Computed values

Crystal; Space group; System; Functional; Result; observed
ZrNbP; Pnma; -2.4% biaxial strain in the (001) plane; PBEsol; "cell length a 6.665 Å; b-axis length 3.455 Å; cell parameter along the c axis 8.368 Å; density ρ 7.413 g/cm3; mean NN distance 2.552 Å; shortest center-to-vertex distance in the Nb coordination polyhedron 2.511 Å"; ZrNbP (Pnma): a = 6.89, b = 3.573, c = 8.358 Å (Guinier X-ray powder diffraction, on the paper's own axes)
MgV2O4; I41/amd; +0.5% biaxial strain in the (001) plane; PBEsol; "cell length a 5.877 Å; cell parameter along the c axis 8.381 Å; density ρ 4.365 g/cm3; mean NN distance 1.959 Å; shortest center-to-vertex distance in the V coordination polyhedron 2.000 Å; largest V–ligand distance in the first coordination shell 2.022 Å"; unstrained MgV2O4 (magnesiocoulsonite, Fd-3m): density 4.31 g/cm³
ZrP₂S₆; Fdd2; +1.2% biaxial strain in the (100) plane; PBEsol; "cell length a 7.756 Å; b-axis length 11.67 Å; cell parameter along the c axis 22.10 Å; density ρ 2.295 g/cm3; mean NN distance 2.085 Å; shortest center-to-vertex distance in the Zr coordination polyhedron 2.548 Å"; -
ZrRuBi; P6̄2m; at 2 GPa; PBEsol; "cell length a 6.883 Å; cell parameter along the c axis 4.263 Å; density ρ 11.43 g/cm3; mean NN distance 2.771 Å; shortest center-to-vertex distance in the Ru coordination polyhedron 2.677 Å; largest Ru–ligand distance in the first coordination shell 3.341 Å"; -
Mo₄Te₇S; Cm; -1.5% biaxial strain in the (001) plane; rev-vdW-DF2; "cell length a 28.16 Å; b-axis length 3.433 Å; cell parameter along the c axis 6.061 Å; density ρ 7.581 g/cm3; mean NN distance 2.646 Å; shortest center-to-vertex distance in the S coordination polyhedron 2.426 Å"; -
Ho₂FeTcO₆; I4/m; -; PBE+U; "cell length a 5.602 Å; cell parameter along the c axis 7.707 Å"; -
GaAlO₃; Cm; -; PBE; "cell length a 12.19 Å; b-axis length 3.011 Å; cell parameter along the c axis 5.793 Å; density ρ 4.658 g/cm3; mean NN distance 1.843 Å; lattice parameter β (conventional cell) 103.9 degrees"; -
BTaSi₂; R3m; at 8 GPa; PBE; "cell length a 3.083 Å; cell parameter along the c axis 19.30 Å; density ρ 7.777 g/cm3; mean NN distance 2.264 Å"; -